RbSnCl3 (rubidium trichlorostannate) in Pnma, orthorhombic by r²SCAN+rVV10 → volume per atom 31.4 A^3/atom
As2Se6S6 in R32 by r²SCAN+rVV10 → volume per atom 28.4 A^3/atom
Cs2HfF6 (caesium hexafluorohafnate) in R-3, rhombohedral by DFT-LDA → volume per atom 19.0 A^3/atom; vs observed: Cs2HfF6 (P-3m1): volume 19.65 Å³/atom (diffraction)
AsCuHO4 in Pc, monoclinic by r2SCAN meta-GGA → volume per atom 11.7 A^3/atom